First-principles data

Formula & Space group & Case & experiment & Functional & Remark & Result \\
\hline
L11 PtCu & R-3m & -1% uniaxial strain along [11-20] & - & r2SCAN+rVV10 & - & calculated VBM–CBM gap 0.00 eV \\
orthorhombic MoNbSe4 & #51 & - & - & rVV10 & - & bulk modulus B 48 GPa \\
Rb2ZnGeSe4 & P42/mcm & - & - & LDA & doubtful: it includes the strain energy of another functional's geometry & energy per atom referenced to the I-42m atomic arrangement 105.9 meV atom⁻¹ \\
triclinic C6H4F8N2O6 & #2 & uniaxially strained by -1% along [100] & - & r2SCAN+rVV10 & doubtful & harmonic average of the effective mass of holes over crystal directions 4.699 mₑ \\
orthorhombic Al2SrO4 & #40 & - & Al2SrO4 (P21): formation enthalpy -2340.5 kJ/mol (298 K) & SevenNet-l3i5+D3(BJ) (machine-learned potential) & - & formation enthalpy -3.11 eV atom⁻¹ \\
trigonal AlIn2PAs2 & #156 & at p = 3 GPa & - & MS1 & - & harmonic average of the effective mass of holes over crystal directions 0.176 mₑ \\
NbO2 & C2/m & - & NbO2 (I41/a): volume 11.72 Å³/atom (diffraction) & HSE06 & - & average volume per atom 13.4 Å^3/atom \\
H2Ca2O3 & P-3m1 & +0.8% uniaxial strain along [11-20] & - & ωB97X & - & calculated direct band gap 10.36 eV; 50th-percentile optical transition energy 16.93 eV \\